Calculated properties

Ca6PSbCl6 (space group P4/mmm, no. 123) | DFT (PBE) | incompressibility 35 GPa
NbAl2SbO8 (space group Cm, no. 8) | MACE-MPA-0 (machine-learned potential) | incompressibility 165 GPa
RuAs4 (space group P21/c, no. 14) | PET-MAD-S 1.6 (machine-learned potential) | incompressibility 121 GPa
Li3In (space group Fm-3m), on the lattice of Li3Hg | revPBE | incompressibility 39 GPa
Al3NPAs (space group P3m1, no. 156) | r2SCAN meta-GGA | incompressibility 99 GPa
ScNbGa2 (space group Pmmm) | MACE-MPA-0 (machine-learned potential) | incompressibility 114 GPa
Hf3TaC4 (space group Pm-3m) | r2SCAN meta-GGA | incompressibility 277 GPa
Ti4Hf4Si5 (space group Cmmm, no. 65) | MACE-MPA-0 (machine-learned potential) (remark: doubtful: it relaxed to a cell whose proportions differ from the given one's by over 8%) | incompressibility 111 GPa
L12 FeNi3 (space group Pm-3m) | SevenNet-l3i5 (machine-learned potential) | incompressibility 197 GPa
Te (space group Pm-3m, no. 221) | PBE+D3 | incompressibility 56 GPa; vs measured: Te (P3121): bulk modulus 23 GPa (298 K)
rock-salt PbTe | DFT (PBEsol) | incompressibility 45 GPa; vs measured: bulk modulus 39.8 GPa
ordered ZnS0.5Se0.5 (space group P4/mmm, no. 123) | DFT (PBEsol) | incompressibility 90 GPa
PbLi2NAs (space group P4/mmm, no. 123) | PET-OMAD-S (machine-learned potential) | incompressibility 60 GPa
MnPdNi6 (space group P4/mmm) | PET-OMat-S (machine-learned potential) | incompressibility 178 GPa
Nb2TaCN2 (space group P-6m2, no. 187) | PET-MAD-S 1.6 (machine-learned potential) | incompressibility 267 GPa
AsGaB2N4 (space group Pm) | MACE-MPA-0 (machine-learned potential) | incompressibility 181 GPa
ZnGeN2 (space group R3m, no. 160), in the unit cell of ZnSiN2 | PBE+D3(BJ) | incompressibility 240 GPa
GaIn2Sb3 (space group Imm2, no. 44) | DFT (PBEsol) | incompressibility 45 GPa
Bh PtCo (space group P-6m2, no. 187) | MACE-MPA-0 (machine-learned potential) | incompressibility 231 GPa
CSi5N8 (space group F-43m) | DFT (PBEsol) | incompressibility 314 GPa
Co3Ti3Ge2Si (space group P-6, no. 174) | MACE-MPA-0 (machine-learned potential) | incompressibility 181 GPa
L12 Ga3Sc, in the unit cell of ScAl3 | vdW-DF-cx | incompressibility 74 GPa
antifluorite Li2Te (space group Fm-3m) | DFT (PBE) | incompressibility 26 GPa
Cu2ScGaO4 (space group P-3m1) | DFT (PBE) | incompressibility 138 GPa
fcc Ru | DFT (PBE) | incompressibility 306 GPa; vs measured: Ru (P63/mmc): bulk modulus 321 GPa
ZnCdSi2O6 (space group R3, no. 146) | MACE-MPA-0 (machine-learned potential) | incompressibility 105 GPa
Ag2GeO3 (space group Cmc21, no. 36) | MACE-MPA-0 (machine-learned potential) | incompressibility 60 GPa
InLiS2 (space group P3m1, no. 156) | DFT (PBEsol) | incompressibility 37 GPa
Sc2LuYO6 (space group P-6m2, no. 187) | SevenNet-0 (machine-learned potential) | incompressibility 155 GPa
Mg2GeSiO6 (space group Cc, no. 9) | SevenNet-0 (machine-learned potential) | incompressibility 93 GPa
MgSiN2 (space group R3m, no. 160) | PBE+D3(BJ) | incompressibility 161 GPa; vs measured: MgSiN2 (Pna21): bulk modulus 184 GPa (powder)
PbSi3Ge4 (space group P3m1) | PET-MAD-S 1.6 (machine-learned potential) | incompressibility 63 GPa